BCuS₂ (space group P2₁, monoclinic), uniaxial strain ∥ [001]: +1.5%, transverse dimensions constant by r2SCAN → calculated direct gap Eg,dir 1.331 eV; vs expt.: BCuS2 (I-42d): optical gap = 3.61 eV (at an unstated temperature, by diffuse reflectance, on a powder)
Ag₄GeS₆Si (space group P1, triclinic) by r2SCAN (remark: doubtful) → hole eff. mass (directional harmonic avg.) 1.464 m_e